{"compound": "TiSi2-type TiGe2", "system": "(100) slab, 6.3 Å film", "method": "DFT-PBE", "work function Φ [eV]": 4.03}
{"compound": "RuMoN2", "space_group": "P63/mmc", "system": "(11-20) slab, 4.3 Å film", "method": "optB88-vdW", "work function Φ [eV]": 4.69}
{"compound": "WP", "space_group": "P-6m2", "system": "(11-20) slab, 8.0 Å film", "method": "PW91", "work function Φ [eV]": 4.71}
{"compound": "Ru", "space_group": "Fm-3m", "system": "(001) slab, 3.8 Å film", "method": "DFT-PBEsol", "work function Φ [eV]": 5.01, "measured": "Ru (P63/mmc): work function = 5.52 eV ((001) face)"}
{"compound": "Al2Mg", "space_group": "P-3m1", "system": "(0001) slab, 14.3 Å film", "method": "DFT-PBE", "work function Φ [eV]": 4.11}
{"compound": "1T-TiSe2", "system": "atomically thin sheet, 1 layer", "method": "DFT (LDA)", "work function Φ [eV]": 5.58}
{"compound": "CoTiSi", "space_group": "P-62m", "system": "(10-10) slab, 10.4 Å film", "method": "DFT-PBE", "work function Φ [eV]": 3.93}
{"compound": "CrMo3C2N2", "space_group": "P-3m1", "system": "(11-20) surface, 7.1 Å film", "method": "DFT-PBEsol", "remark": "doubtful", "work function Φ [eV]": 4.18}
{"compound": "α-Ti", "space_group": "P63/mmc", "system": "(0001) surface, 6.9 Å film", "method": "PW91", "work function Φ [eV]": 3.94, "measured": "work function = 4.45 eV ((0001) face)"}
{"compound": "Al2CuMg", "space_group": "Cmcm", "system": "(001) slab, 3.5 Å film", "method": "DFT-r2SCAN", "work function Φ [eV]": 4.22}
{"compound": "ZnSnCTe", "space_group": "R3m", "system": "(11-20) surface, 5.7 Å film", "method": "WC", "work function Φ [eV]": 4.47}
{"compound": "TaNbP4", "space_group": "Cm", "system": "(010) surface, 6.5 Å film", "method": "DFT-PBEsol", "work function Φ [eV]": 4.57}
{"compound": "MoTiS4", "space_group": "Pm", "system": "atomically thin sheet, 2 layers", "method": "DFT (LDA)", "work function Φ [eV]": 6.29}
{"compound": "Mn3Ir", "space_group": "P63/mmc", "system": "(0001) surface, 8.0 Å film", "method": "DFT-PBE", "remark": "doubtful", "work function Φ [eV]": 4.99}
{"compound": "SnSb", "system": "film, in (100) orientation,, about 15 Å thick", "method": "DFT-PBEsol", "work function Φ [eV]": 4.30}
{"compound": "NbTi5", "space_group": "Cm", "system": "(010) slab, 8.5 Å film", "method": "DFT-r2SCAN", "work function Φ [eV]": 3.42}
{"compound": "ZrSnSe4", "space_group": "P2/m", "system": "sheet, 3 layers", "method": "DFT (LDA)", "work function Φ [eV]": 6.12}
{"compound": "CoTe", "space_group": "P63/mmc", "system": "(10-10) slab, 13.3 Å film", "method": "DFT-PBE", "work function Φ [eV]": 4.32}
{"compound": "WAs2", "space_group": "C2/m", "system": "(100) slab, 12.0 Å film", "method": "DFT-r2SCAN", "work function Φ [eV]": 4.75}
{"compound": "MoW2Nb2S10", "space_group": "Cm", "system": "atomically thin sheet, 2 layers", "method": "r2SCAN+D3(BJ)-ATM", "work function Φ [eV]": 6.03}
{"compound": "NiAs-type CrSb", "system": "(10-10) slab, 10.4 Å film", "method": "DFT-PBE", "work function Φ [eV]": 4.83}
{"compound": "CuCoSi2", "space_group": "Pmn21", "system": "(100) slab, 10.2 Å film", "method": "DFT-PBE", "work function Φ [eV]": 4.55}
{"compound": "WTaC", "space_group": "P3m1", "system": "(11-20) slab, 7.7 Å film", "method": "DFT-PBE", "work function Φ [eV]": 3.56}
{"compound": "Ni", "system": "(110) slab, 7.3 Å film", "method": "DFT (LDA)", "work function Φ [eV]": 4.37, "measured": "work function = 5.04 eV (fcc, single crystal, (110) face, photoemission)"}
{"compound": "Ni2HfSi2", "space_group": "I4/mmm", "system": "(100) slab, 9.3 Å film", "method": "WC", "work function Φ [eV]": 4.50}
{"compound": "MnP-type PtSi", "system": "(001) slab, 6.0 Å film", "method": "DFT-r2SCAN", "work function Φ [eV]": 4.82, "measured": "PtSi (Pnma): work function = 5.4 eV (300 K)"}
{"compound": "Pb3Ba", "space_group": "R-3m", "system": "(0001) slab, 5.7 Å film", "method": "DFT-PBE", "work function Φ [eV]": 2.72}
{"compound": "CdH2O2", "system": "substitutional F on the O site in a sheet, 1 in 14", "method": "DFT (LDA)", "remark": "doubtful", "work function Φ [eV]": 2.41}
{"compound": "rock-salt HfN", "space_group": "Fm-3m", "system": "(001) surface, 9.1 Å film", "method": "DFT-PBE", "work function Φ [eV]": 2.30, "measured": "HfN (Fm-3m): work function = 3.7 eV"}
{"compound": "NiLiO2", "space_group": "I41/amd", "system": "(001) slab, 6.3 Å film", "method": "DFT-PBE", "work function Φ [eV]": 4.93}
{"compound": "Ge2P2Te", "space_group": "P-3m1", "system": "atomically thin sheet, 2 layers", "method": "PBE+D3(BJ)", "work function Φ [eV]": 5.04}
{"compound": "rutile-type PdF2", "space_group": "P42/mnm", "system": "(100) surface, 12.0 Å film", "method": "DFT (LDA)", "work function Φ [eV]": 7.06}